Simulation summary

When BaO (cubic, Fm-3m) is measured, the formation enthalpy is -548.1 kJ/mol (298 K). r2SCAN gives barium oxide (BaO) (F$\bar{4}$3m) an E$_{form}$ of -2.66 eV per atom.
r²SCANh gives PbIn$_{8}$Ga$_{16}$Al$_{6}$SiO$_{48}$ (C2) (spin-paired calculation) a calculated bandgap energy of 2.04 eV.
r2SCAN predicts that Lu$_{2}$Ni$_{21}$B$_{6}$ (Fm$\bar{3}$m) has a volume of 10.1 A^3/atom.
r2SCAN gives Bi14Mo5O36 (C2) a magnetization M of 0.00 μB per atom.
PBEsol gives Ag40Au15Al (P1) an E$_{form}$ of -0.04 eV per atom.
r²SCAN+rVV10 predicts that NaCo2Si3 (Cmcm) has an E$_{form}$ of -0.27 eV per atom.
r2SCAN gives Cu$_{16}$ZnFe$_{7}$Sn$_{8}$Se$_{32}$ (I$\bar{4}$2m) an E$_{form}$ of -0.37 eV per atom.
r²SCAN+rVV10 predicts that Ag$_{16}$Sn$_{7}$TcTe$_{8}$S$_{16}$ (Fmm2) has an E$_{form}$ of -0.22 eV per atom.
r²SCAN+U gives SrMg$_{14}$FeSi$_{8}$O$_{32}$ (P$\bar{1}$) (remark: the magnetic order is undecided) a highest magnetic moment on any atom of 3.50 μB, a spontaneous magnetization of 0.08 T and an energy advantage of parallel spin alignment over the best alternative arrangement of 0.0 meV per magnetic atom.
HSE06 predicts that ZnIn$_{2}$TeS$_{3}$ (Pm) has a calculated direct gap E$_{g}$^dir of 0.36 eV.
r²SCAN+rVV10, with faces that a learned potential relaxed and DFT didn't gives AgPS$_{3}$ (C2/m) a 5 nm particle formation energy from slabs optimized with a machine learning potential rather than DFT of -0.192 eV per atom.
Experiment gives LaCrO3 (Pnma) an ordered moment of 2.8 μB (powder, for Cr, neutron diffraction). r²SCAN+U gives orthorhombic lanthanum chromite a highest magnetic moment on any atom of 2.37 μB, a spontaneous magnetization of 0.00 T and an energy advantage of parallel spin alignment over the best alternative arrangement of -63 meV per magnetic atom.
r2SCAN predicts that ZrTa$_{2}$N(001) surface (P4/nmm) (remark: on (001), next to N and Zr) has a r2SCAN activation energy for dissociation of adsorbed H$_{2}$ of 0.65 eV, a H$_{2}$ dissociation barrier starting from the gas-phase molecule at the r2SCAN level of 0.443 eV, a r2SCAN dissociative adsorption energy of H$_{2}$ (adjacent fragments) of 0.26 eV and a TS energy for H$_{2}$ bond scission calculated with the r2SCAN meta-GGA of 0.44 eV.
r²SCAN+rVV10 gives PtGeSe (Pca2$_{1}$) an E$_{form}$ of -0.62 eV per atom.
r2SCAN predicts that CaHf$_{3}$N$_{4}$ (Cmmm) has a volume of 12.1 A^3/atom.
r²SCAN+rVV10 predicts that PbLaSe$_{3}$ (P2$_{1}$/c) has a volume of 29.9 A^3/atom.
r²SCAN+rVV10, without spin-orbit coupling, at 300 K gives Cd3ZnSe4 (P-43m) a m*$_{DOS}$,e of 0.10 m_0 and a hole density-of-states effective mass of 2.30 m_0.
the study of a defect in DD-RSH-CAM (with r²SCAN+rVV10's lattice and size correction) predicts that the P$_\text{i}$ defect in cristobalite-like germanium diselenide (I$\bar{4}$2d) has a donor ionisation energy E$_{C}$ − E$_{D}$ calculated with DD-RSH-CAM of 1.68 eV, an acceptor charge transition level (CTL) of the defect above E$_{V}$ in DD-RSH-CAM of 1.32 eV and a DD-RSH-CAM energy separation between the deepest defect level and the nearer of the VBM and CBM of 1.32 eV.
r2SCAN predicts that Ti$_{5}$TaC$_{5}$ (Cm) has a bulk modulus of 224 GPa.
RPBE predicts that ZrW$_{2}$ (Fd$\bar{3}$m) (remark: +2.74 eV and +3.30 eV on other faces) has a DFT-RPBE ΔΔE_ads(C − O) of 3.18 eV.
r²SCAN+rVV10 predicts that Sc$_{3}$Cu$_{2}$Ag (P4/mmm) has a modulus of rigidity (G) of 42 GPa and an elastic modulus of 110 GPa.
r2SCAN gives pyrite-type rhodium ditelluride a magnetization M of 0.00 μB per atom.
r2SCAN predicts that Ba2CrNbO6 (P63/mmc) has an E$_{form}$ of -3.06 eV per atom.
HSE06 with spin-orbit coupling where it matters, over all directions predicts that ZrW2O8 (C2/c) has an average electron effective mass of 1.62 m_0.